Calculated properties

We ran DFT-PBEsol on ordered Ge0.3Si0.7 in Imm2 (external pressure of 6 GPa) and found that its theoretical bandgap is 0.22 eV. As measured, Ge0.3Si0.7 (alloy, amorphous) has an optical gap of 1.5 eV (film, hydrogenated amorphous alloy).

We ran DFT-PBEsol on Heusler TiRu2Al in Fm-3m and found that its DOS within ~0.2 eV of E_F is 0.882 states/eV per atom, its mean Fermi velocity ⟨v_F⟩ is 3.385 10⁵ m/s, its isotropic shear modulus μ (Hill approximation) is 100.8 GPa, its VRH Young's modulus is 263.6 GPa, its elastic tensor component C11 is 360.1 GPa and its elastic tensor component C12 is 163.1 GPa.

When ordered CdS0.5Se0.5 in P-4m2 is calculated with RPBE+D3, the cell volume per atom is 27.1 Å³ per atom.

We ran HSE06@PBE on MgCd2Zn3Se6 in P31m and found that its theoretical minimum vertical band gap is 2.183 eV.

When Au4InBi in R3 (ε_biax = -3% in the (0001) plane) is calculated with DFT-PBEsol, the mean in-plane stress σ_∥ (positive = tensile) is -4.982 GPa.

When YScAl2N4 in R-3m is calculated with DFT-PBEsol, the crystallographic density D_x is 4.813 g/cm³, the nearest-neighbor distance averaged over all atoms is 2.164 angstrom, the cell parameter a is 3.103 angstrom, the c is 60.53 angstrom and the average Al-site bond length (6 nearest neighbors) is 2.120 angstrom.

We ran DFT (LDA) on a nanosheet of SnO (uniaxial ΔL/L_0 = +0.75% along the in-plane direction orthogonal to a shortest lattice vector) and found that its E_vac − E_CBM is 2.74 eV.

We ran DFT-PBE on Mg5Cd2O7 in I4/mmm (-1.5% biaxial strain in the (001) plane) and found that its cell volume per atom is 10.9 Å³ per atom.

When Ta3VO10 in Amm2 (+0.75% biaxial strain in the (100) plane) is calculated with DFT-PBE, the maximum distance from V to its first-shell neighbors is 1.973 angstrom and the out-of-plane strain normal to (100) is -0.060 %.

We ran PET-MAD-S 1.6 (machine-learned potential) on W2V3C5 in I-4m2 and found that its min. optical phonon freq. at Γ (imag. as negative) is 74.08 cm-1.

We ran DFT-PBE on NaYBiI in P4/mmm and found that its formation energy is -0.98 eV per atom.

When MgGeN2 in R-3m (+1% biaxial strain in the (0001) plane) is calculated with DFT-PBEsol, the E_strain is 3.205 meV/atom and the mean in-plane stress σ_∥ (positive = tensile) is 5.281 GPa.

When TiNbO4 in Cmmm is calculated with PET-OMat-S (machine-learned potential), the cell volume per atom is 11.5 Å³ per atom.

When Y2O3 in P6/mmm is calculated with revPBE, the cell volume per atom is 19.0 Å³ per atom. Experimentally, Y2O3 (Ia-3) has a volume of 14.90 Å³/atom (295 K, diffraction).

When B5AlN6 in R3 (uniaxial [0001] strain of -1%) is calculated with GFN1-xTB (tight binding), the E_strain is 1.401 meV/atom and the uniaxial normal stress (compression negative) is -6.697 GPa.

We ran HSE03 on AlB5P6 in P-62m and found that its theoretical minimum vertical band gap is 1.013 eV.

We ran PBE+U on Ba3TiMn2O9 in Cmm2 and found that its largest single-site spin moment (m_max) is 3.300 μB.

We ran DFT-PBE on Ca4CSI2 in C2/m (remark: without LO-TO splitting) and found that its ω_max(Γ) is 419 cm-1.

We ran DFT (r2SCAN) on CrPb2O5 in C2/m (uniaxial [100] strain of +1.6%, laterally clamped) and found that its E_strain is 1.106 meV/atom and its uniaxial normal stress (compression negative) is 1.333 GPa.

We ran DFT-PBEsol on La2ScGaO6 in Fm-3m (external pressure of 20 GPa) and found that its theoretical minimum vertical band gap is 3.279 eV.

We ran CHGNet 0.3.0 (machine-learned potential) on HfGeO4 in I-4m2 (remark: without LO-TO splitting) and found that its ω_max(Γ) is 669 cm-1.

When SiSn in Fm-3m is calculated with DFT-PBEsol (remark: doubtful), the energy difference ΔE with respect to the P-3m1 phase is 45.20 meV/atom.

We ran PBE+D3(BJ) on ZrSeTe in P3m1 and found that its formation energy is -1.11 eV per atom.

When ordered Ta0.5Nb0.5Co2 in P-3m1 (+2% biaxial strain in (0001), no Poisson relaxation) is calculated with DFT-PBE, the nearest-neighbor distance averaged over all atoms is 2.523 angstrom, the shortest Co–X distance (X in the first shell) is 2.391 angstrom and the maximum distance from Co to its first-shell neighbors is 2.470 angstrom.

When FeNi in Pm-3m is calculated with SCAN, the DOS within ~0.2 eV of E_F is 1.183 states/eV per atom, the mean Fermi velocity ⟨v_F⟩ is 3.390 10⁵ m/s, the spin polarization ratio near the Fermi energy is -76.38 % and the largest single-site spin moment (m_max) is 3.030 μB. Experimentally, Fe0.5Ni0.5 (alloy, Fm-3m) has an ordered moment of 2.6 μB (for Fe, neutron diffraction and magnetometry).

When WSSe in P-3m1 is calculated with GW (G0W0 from PBE) (remark: doubtful), the theoretical minimum vertical band gap is 2.172 eV. Measurements on WSSe (alloy, P63/mmc) find an optical gap of 1.77 eV (1 layer, micro-photoluminescence peak).

When bct Sn in I4/mmm (relaxed from Immm) is calculated with optB88-vdW, the DOS within ~0.2 eV of E_F is 0.536 states/eV per atom and the mean Fermi velocity ⟨v_F⟩ is 15.08 10⁵ m/s.

When TaPtTe4 in P2/m is calculated with DFT-PBE, the DOS within ~0.2 eV of E_F is 0.604 states/eV per atom.

We ran DFT-PBE on orthorhombic PtSi in Pnma (ε_biax = -1.5% in the (001) plane) and found that its maximum distance from Si to its first-shell neighbors is 2.846 angstrom and its out-of-plane strain normal to (001) is 1.468 %.

We ran DFT-PBE on MgCl2 in P4_2/mnm and found that its theoretical minimum vertical band gap is 4.509 eV. In the lab, MgCl2 (R-3m) shows a band gap of 9.2 eV.

We ran DFT (r2SCAN) on CuPt-ordered Ga0.5Al0.5As (uniaxial [0001] strain of -1.5%) and found that its cell volume per atom is 22.6 Å³ per atom.

We ran DFT-PBEsol on Zr3N4 in I-43d (remark: without LO-TO splitting) and found that its ω_max(Γ) is 763 cm-1.